| formula | symmetry | theory | remark | enthalpy of formation [eV atom⁻¹] | experiment |
|---|---|---|---|---|---|
| antimony selenide | R-3c, No. 167 | MS2 | doubtful: it includes the strain energy of another functional's geometry | -0.2 | Sb2Se3 (Pnma): formation enthalpy = -128 kJ/mol (at 298.15 K, by direct synthesis calorimetry) |